Computed values

r2SCAN+rVV10 predicts that Cd$_{3}$Te$_{2}$Cl$_{2}$ [I2$_{1}$3] has an E$_{form}$ of -0.8 eV per atom.
r²SCAN predicts that ZrFeCoAl [F$\bar{4}$3m] has an E$_{form}$ of -0.3 eV per atom.
r2SCAN+U gives Cr$_{2}$O$_{3}$ [Immm] an E$_{form}$ of -2.3 eV per atom. As measured, Cr2O3 (R-3c) has a formation enthalpy of -1139.7 kJ/mol (298 K).
r2SCAN+rVV10 gives CsPbCl3 [P63mc] an E$_{form}$ of -1.8 eV per atom.
r2SCAN+rVV10 gives Bi3Te3Cl2F [P31m] an E$_{form}$ of -0.9 eV per atom.
GGA-PBE gives MnO$_{2}$ [P$\bar{3}$m1] an E$_{form}$ of -1.6 eV per atom. When MnO2 (pyrolusite, P42/mnm) is measured, the formation enthalpy is -520 kJ/mol (298 K).
GGA-PBE gives LiMn$_{2}$FeF$_{8}$ [Immm] an E$_{form}$ of -2.4 eV per atom.
r²SCAN predicts that Ti$_{2}$TaCo$_{6}$Ge$_{3}$ [I4/mmm] has an E$_{form}$ of -0.4 eV per atom.
r²SCAN gives ordered Mg$_{0.5}$Zn$_{0.5}$S [I$\bar{4}$2d] an E$_{form}$ of -1.3 eV per atom.
GGA-PBE predicts that Ti4V2Cu3 [I4/mmm] has an E$_{form}$ of -0.1 eV per atom.
r²SCAN gives KTlAl$_{2}$O$_{4}$ [P2$_{1}$] an E$_{form}$ of -2.6 eV per atom.
r2SCAN+rVV10 gives CsSnSb [Imm2] an E$_{form}$ of -0.4 eV per atom.
r2SCAN+U gives Na$_{2}$Fe(O$_{2}$)(PO$_{4}$) [P$\bar{1}$] an E$_{form}$ of -1.9 eV per atom.
r2SCAN0 predicts that Rb$_{2}$TlYF$_{6}$ [Fm$\bar{3}$m] has an E$_{form}$ of -3.3 eV per atom.
r²SCAN predicts that KRh$_{5}$ZnP$_{2}$ [P4/mmm] has an E$_{form}$ of -0.5 eV per atom.
HSEsol gives Cs$_{2}$WO$_{4}$ [Pnma] an E$_{form}$ of -2.2 eV per atom.
r2SCANh gives Ca$_{2}$YNbO$_{6}$ [R3] an E$_{form}$ of -3.4 eV per atom.
r2SCANh gives MgSnP$_{2}$ [Cmmm] an E$_{form}$ of -0.4 eV per atom.
r2SCAN+rVV10 gives RbS [P3$_{1}$21] an E$_{form}$ of -1.1 eV per atom.
r²SCAN predicts that U$_{2}$Co$_{2}$Sn [P4/mbm] has an E$_{form}$ of -0.1 eV per atom.
GGA-PBE predicts that LiCuCl$_{2}$ [I$\bar{4}$2d] has an E$_{form}$ of -1.1 eV per atom.
r²SCAN gives Sr(BrO3)2 [Cc] an E$_{form}$ of -0.7 eV per atom.
GGA-PBE predicts that Hf5Ir13Cu2 [P4/mmm] has an E$_{form}$ of -0.7 eV per atom.
r2SCAN+U+rVV10 predicts that SrCaFe$_{2}$O$_{4}$ [I4/mmm] has an E$_{form}$ of -2.3 eV per atom.
r2SCAN+U predicts that Na$_{7}$Fe$_{2}$O$_{2}$F$_{9}$ [C2/m] has an E$_{form}$ of -2.6 eV per atom.
r2SCAN+U gives BeMnAl$_{2}$O$_{6}$ [Pmn2$_{1}$] an E$_{form}$ of -2.8 eV per atom.
r²SCAN gives ZrCoGa$_{5}$ [P4/mmm] an E$_{form}$ of -0.4 eV per atom.
r²SCAN predicts that LiFe$_{5}$S$_{8}$ [R$\bar{3}$m] has an E$_{form}$ of -0.6 eV per atom.
PBE0 predicts that SrTiF$_{6}$ [Fm$\bar{3}$m] has an E$_{form}$ of -3.8 eV per atom.
r²SCAN gives CaTaN2 [R-3m] an E$_{form}$ of -1.4 eV per atom. Experiment gives it a formation enthalpy of -643.7 kJ/mol (powder, high-temperature oxide melt drop solution calorimetry).
r²SCAN gives BaMnO3 [R-3m] an E$_{form}$ of -2.6 eV per atom.
r2SCAN+rVV10 gives LiCrTe$_{2}$ [P$\bar{3}$m1] an E$_{form}$ of -0.7 eV per atom.